Calculated properties

* Ni₃Au₂Cd₃ [Pmmm, #47], neutral gold vacancy (next to 4 Cd and 8 Ni), supercell size: 32 atoms, reference: pure elements: DFT (PBE) formation energy 1.25 eV
* Sc₅InN₆(100) surface [C2/m, #12], 9.6 Å thick film: HSE03 electron affinity 2.41 eV
* Ge₂BiSbTe₅(010) surface [Cm, #8], 6.1 Å thick film: DFT (LDA) ionization energy 4.87 eV
* Pb2SSe [R-3m], (11-20) surface, 6.5 Å film: DFT (LDA) work function 4.51 eV
* AlAsS₂Se₂ [P4̄, #81]: PBE+D3(BJ) calculated widest gap near the Fermi level 1.170 eV, calculated gap between filled and empty levels 1.170 eV
* CdCl2-type CoCl₂ [R3̄m, #166]: LDA+U magnetic moment 1.00 μB per atom
* ZnPS₃ [C2/m, #12], 2D slab, thickness of 2 layers: HSE06@PBE calculated smallest direct gap 3.526 eV
* Ni2HfTiO6 [R3], Au substituting for Ni (site 1 of 2), 1 in 8: DFT (PBEsol) calculated widest gap near the Fermi level 0.331 eV, calculated gap between filled and empty levels 0.331 eV
* TiTaRu₂ [P4/mmm, #123]: DFT (PBEsol) elastic constant C13 220.7 GPa, elastic constant C33 325.4 GPa, elastic constant C44 94.82 GPa
* MgZnSe2 [P3m1]: PBE+D3(BJ) electron effective mass 0.13 electron masses
* BeCdSSe [R3m], (11-20) surface, 7.7 Å film: PBE0@PBE ionization energy 7.03 eV
* Hf₃S₅Se [R3, #146], 2D slab, thickness of 3 layers: DFT (LDA) electron affinity 5.51 eV
* Cd₂P₃Cl(001) surface [C2/c, #15], 11.3 Å thick film: SCAN (remark: doubtful: it includes the strain energy of another functional's geometry) surface energy 0.81 J/m²
* AuInSn(0001) surface [R3̄m, #166], 15.3 Å thick film: PBE+D3 work function 4.10 eV
* SrPtZnGa [R3m, #160]: PET-OMat-S (machine-learned potential) lowest optical phonon at the zone centre (negative if imaginary) 75.73 cm⁻¹
* As₂Se₃ [C2/m, #12], 2D slab, thickness of 3 layers: PBE+D3(BJ) mean distance to the nearest neighbour 2.532 Å, height between the outermost atoms 19.03 Å, mean spacing of the layers 6.619 Å
* tetragonal HfO₂(100) surface, 7.2 Å thick film: DFT (PBE) ionization energy 5.91 eV
* SiTe2, neutral Si-on-Te antisite in a sheet, 36-atom cell: DFT (PBE) (remark: doubtful) density of states within about 0.4 eV of the Fermi level 0.400 states/eV per atom
* CdGa₄As₄S [R3m, #160]: DFT (LDA) (remark: doubtful: it includes the strain energy of another functional's geometry) formation energy -0.39 eV per atom
* TiSi [Cmmm, #65], neutral silicon antisite on the titanium site, supercell size: 32 atoms, chemical potential limit: Ti-rich: DFT (r2SCAN) formation energy 2.63 eV
* HfVTe₄ [P2/m, #10], 2D slab, 1 layer thick: PBE+D3(BJ) mean distance to the nearest neighbour 2.768 Å, height between the outermost atoms 3.639 Å, lattice constant a 3.752 Å, lattice constant b 6.445 Å
* NbP(112̄0) surface [P6̄m2, #187], 4.9 Å thick film: DFT (PBEsol) density of states within about 0.2 eV of the Fermi level 1.036 states/eV per atom
* Ge8CoSi23 [I-42m]: DFT (PBEsol) lattice constant a 10.96 Å, lattice constant c 10.86 Å
* BiSb₅Te₉ [Cm, #8], 2D slab, thickness of 2 layers: PET-OMAD-S+D3(BJ) (machine-learned potential) cleavage energy 0.80 J/m²
* Li₂TaNbO₆ [R3, #146]: SevenNet-l3i5 (machine-learned potential) shear modulus (Hill average) 54.77 GPa, Young's modulus (Hill average) 140.7 GPa, elastic constant C11 186.3 GPa, elastic constant C12 61.90 GPa, elastic constant C13 68.38 GPa, elastic constant C33 211.6 GPa
* Sn₃Si₃N₈ [P6̄, #174], nitrogen-site oxygen (next to 3 Si), 1/16 substitution: DFT (r2SCAN) (remark: doubtful) net spin moment of the cell 0.184 μB, largest spin moment on one atom 0.009 μB
* α-cristobalite SiO₂(001) surface [P4₁2₁2, #92], 8.9 Å thick film: DFT (PBE) calculated smallest direct gap 3.618 eV; vs experiment: bulk SiO2 (P42/mnm): optical gap = 8.75 eV (single crystal, 290 K, optical absorption threshold)
* NbW₃S₄Se₄ [P3m1, #156]: DFT (PBE) density of states within about 0.4 eV of the Fermi level 0.211 states/eV per atom
* Ru₃RhCo₂Al₆(100) surface [P2/m, #10], 6.2 Å thick film: DFT (PBE) calculated band gap 0.00 eV
* MnSeO3 [Pnma], (100) surface, 6.0 Å film: DFT (PBEsol) (remark: not the ground state) electron affinity 4.32 eV
* Cu₂InAlO₄ [P3̄m1, #164], neutral aluminum antisite on the copper site, supercell size: 32 atoms, reference: pure elements: DFT (PBE) (remark: doubtful: it includes the strain energy of another functional's geometry) formation energy -0.71 eV
* WTiO4 [Cmmm]: DFT (PBEsol) density of states within about 0.2 eV of the Fermi level 0.584 states/eV per atom